Simulation summary

[GGA-PBEsol] RuCoCu₂ in P3m1, #156, (11-20) surface, 3.9 Å film: DOS within ~0.2 eV of EF = 1.090 states/eV per atom, spin polarization ratio near the Fermi energy = -20.52 %, largest single-site spin moment (m_max) = 1.736 μB
[GGA-PBE] NiSi (nickel monosilicide), (010) film, about 10 Å thick: DOS within ~0.2 eV of EF = 0.354 states/eV per atom
[LDA] Co₃Ni₂Si₁₀ in C2/m, #12, (001) surface, 8.0 Å film: DOS within ~0.2 eV of EF = 0.490 states/eV per atom
[r²SCAN] NbAl₅ in P6₃22, #182, (10-10) surface, 4.3 Å film: DOS within ~0.2 eV of EF = 0.719 states/eV per atom
[GGA-PBE] AgAu, (101) film, about 10 Å thick ({111} on the underlying cubic axes), with Pt for the outermost Ag: DOS within ~0.2 eV of EF = 0.464 states/eV per atom
[r²SCAN] Ti₄CN₃ in P4/mmm, #123, (110) surface, 6.3 Å film: DOS within ~0.2 eV of EF = 0.330 states/eV per atom
[GGA-PBEsol] Mg₅Ge in R32, #155, (10-10) surface, 9.4 Å film: DOS within ~0.2 eV of EF = 0.398 states/eV per atom
[GGA-PBEsol] Ag₃Sn, (100) film, about 7 Å thick, with Pd for the outermost Ag (remark: doubtful): DOS within ~0.2 eV of EF = 0.369 states/eV per atom
[GGA-PBE] CoAl (cobalt aluminide) in R-3m, #166, (10-10) surface, 6.2 Å film: DOS within ~0.2 eV of EF = 0.959 states/eV per atom, spin polarization ratio near the Fermi energy = -32.08 %, largest single-site spin moment (m_max) = 1.042 μB
[r²SCAN] Fe₃CoB₂ in Fmm2, #42, (110) surface, 7.2 Å film: DOS within ~0.2 eV of EF = 0.524 states/eV per atom, spin polarization ratio near the Fermi energy = -51.74 %, largest single-site spin moment (m_max) = 2.839 μB
[AM05] PbGe in F-43m, #216, (110) surface, 18.2 Å film: DOS within ~0.2 eV of EF = 0.220 states/eV per atom
[GGA-PBEsol] PtCuAl₄ in R-3m, #166, (11-20) surface, 4.1 Å film: DOS within ~0.2 eV of EF = 0.627 states/eV per atom
[r²SCAN+rVV10] Fe₃Ga, (111) film, about 8 Å thick: DOS within ~0.2 eV of EF = 0.684 states/eV per atom, spin polarization ratio near the Fermi energy = -55.69 %, largest single-site spin moment (m_max) = 2.853 μB
[GGA-PBEsol] PtAs₂ (platinum diarsenide) in C2/m, #12: DOS within ~0.2 eV of EF = 0.347 states/eV per atom
[GGA-PBE] PtSeTe in P3m1, #156, sheet, 2 layers: DOS within ~0.2 eV of EF = 0.226 states/eV per atom
[GGA-PBEsol] HfTiC₂ in P4/mmm, #123, (110) surface, 6.7 Å film: DOS within ~0.2 eV of EF = 0.242 states/eV per atom
[r²SCAN] Sn₃CGe₂ in P3m1, #156 (remark: doubtful): DOS within ~0.2 eV of EF = 0.098 states/eV per atom
[GGA-PBEsol] Ni (nickel): DOS within ~0.2 eV of EF = 1.643 states/eV per atom, ⟨vF⟩ = 2.885 10⁵ m/s, spin polarization ratio near the Fermi energy = -79.76 %, largest single-site spin moment (m_max) = 0.653 μB; vs experiment: ordered moment 0.6 μB (for Ni, reduced to saturation at 0 K)
[GGA-PBEsol] PdNi₄ in R-3m, #166: DOS within ~0.2 eV of EF = 1.629 states/eV per atom, spin polarization ratio near the Fermi energy = -76.87 %, largest single-site spin moment (m_max) = 0.716 μB
[LDA] BaCu in P6₃/mmc, #194: DOS within ~0.2 eV of EF = 0.579 states/eV per atom
[GGA-PBEsol] HfTiCSi in Pmn2₁, #31: DOS within ~0.2 eV of EF = 0.345 states/eV per atom
[GGA-PBE] Rh3Si2, (0001) film, about 10 Å thick, with Pt for the outermost Rh: DOS within ~0.2 eV of EF = 0.275 states/eV per atom
[GGA-PBEsol] WSiC₂ in P3m1, #156, (11-20) surface, 4.6 Å film: DOS within ~0.2 eV of EF = 0.427 states/eV per atom
[optB88-vdW] Janus PtSSe in P3m1 (remark: doubtful: it relaxed to a cell whose proportions differ from the given one's by over 8%): DOS within ~0.2 eV of EF = 0.065 states/eV per atom